PET-MAD-S 1.6+D3(BJ) (machine-learned potential) run on Na2CaOF2 (space group P4/mmm), +1% uniaxial strain along [001] finished: cell volume per atom = 16.2 A^3/atom
PBEsol run on Hf₂Zr₃N₅ (space group C2/m), -1.2% biaxial strain parallel to (010) finished: cell volume per atom = 11.4 A^3/atom
WC run on In₂GaAl₂P₅ (space group Cm), -1% biaxial strain parallel to (010) finished: cell volume per atom = 22.3 A^3/atom
PET-OMAD-S (machine-learned potential) run on MgPbSSe (space group R3m) (remark: without LO-TO splitting) finished: highest optical phonon frequency at Γ = 231 cm-1
PBEsol run on InBiS (space group P3m1) finished: electronic DOS in a window of about ±0.4 eV centered on the Fermi energy = 0.426 states/eV per atom
vdW-DF-cx run on MnAu2 (space group I4/mmm), +2.4% biaxial strain in the (001) plane, other dimensions held finished: net magnetization = 1.36 μB per atom [experiment: unstrained MnAu2 (tetragonal, I4/mmm): saturation moment per atom = 1.13 μB (in a saturating field, field-induced ferromagnetic state, fields up to 300 kOe, pulsed-field magnetization)]
PBEsol run on Bi2Te2Se, sheet finished: electron affinity = 4.59 eV
GW (G0W0@PBE) run on hafnium silicate (space group F4̄3m), under uniaxial strain of -1.2% in the [111] direction finished: calculated band gap = 7.10 eV [experiment: unstrained HfSiO4 (amorphous): band gap = 6.0 eV]
PET-MAD-S 1.6 (machine-learned potential) run on In₄Sb₃I₃ (space group P2/m), ε_biax = -2.25% in the (001) plane, all other strains zero finished: elastic strain energy = 5.899 meV atom⁻¹, direction-averaged in-plane stress σip (positive for tension) = -1.260 GPa
PET-MAD-S 1.6 (machine-learned potential) run on WC-type niobium nitride, [0001]–[11̄00] shear strain: +2.25% finished: elastic strain energy = 3.305 meV atom⁻¹, shear stress = 4.390 GPa
MACE-MPA-0 (machine-learned potential) run on Ni₂CuSn (space group P3m1), -3% biaxial strain parallel to (0001) finished: cell volume per atom = 12.9 A^3/atom [experiment: unstrained Ni2CuSn (Fm-3m): volume = 13.05 Å³/atom (diffraction)]
PET-OMat-S (machine-learned potential) run on fluorite-type titanium hydride, under 6 GPa pressure finished: cell volume per atom = 6.9 A^3/atom [experiment: TiH2 (Fm-3m) at ambient pressure: volume = 7.25 Å³/atom (diffraction)]
PBEsol run on antifluorite dimagnesium carbide, -3.6% strain along [001], no Poisson relaxation finished: me* = 0.26 m_0
PBE run on HfNiSi (space group F4̄3m), under 16 GPa pressure (remark: doubtful) finished: mean electronic dielectric constant ε∞ = 19.22, directionally averaged long-wavelength refractive index = 4.384
PBEsol+D3 run on As2S3, sheet finished: calculated direct band gap = 2.050 eV
PET-MAD-S 1.6 (machine-learned potential) run on Ti₂MoPtSi₄ (space group Pm), under 4 GPa pressure finished: cell volume per atom = 14.5 A^3/atom
PBE run on Y₂AlAs₃ (space group P6̄m2) finished: electronic DOS in a window of about ±0.2 eV centered on the Fermi energy = 0.202 states/eV per atom
PBEsol run on GaAl2P2N (space group P3m1) finished: calculated band gap = 0.00 eV
PBEsol run on BaY₂MnO₅ (space group Immm) finished: electronic DOS in a window of about ±0.2 eV centered on the Fermi energy = 0.218 states/eV per atom, spin polarization around the Fermi energy = -45.71 %, maximum local spin moment = 3.713 μB
r2SCAN run on InAl₄Sb₅ (space group Cm) finished: cell volume per atom = 30.6 A^3/atom
PET-OMAD-S (machine-learned potential) run on Ga₃TeS₂, two-dimensional structure, uniaxial ΔL/L0 = +0.75% along the in-plane direction orthogonal to a shortest lattice vector finished: elastic strain energy = 0.395 meV atom⁻¹, σ2D (uniaxial, tensile positive) = 0.514 N/m
PET-OMat-S (machine-learned potential) run on Li₂VCo₃O₈ (space group R3m) finished: wavenumber of the lowest-lying optical phonon at the Brillouin zone centre (negative if imaginary) = 191.4 cm-1
PBE+D4 run on MgAl3 (space group Cmmm), -3% biaxial strain in the (001) plane finished: electronic DOS in a window of about ±0.2 eV centered on the Fermi energy = 0.352 states/eV per atom, direction-averaged in-plane stress σip (positive for tension) = -4.773 GPa
PET-OMAD-S (machine-learned potential) run on WMoTe₄ (space group P3m1) (remark: doubtful: it includes the strain energy of another functional's geometry) finished: relative energy vs. P3̄m1 ordering = -0.067 meV atom⁻¹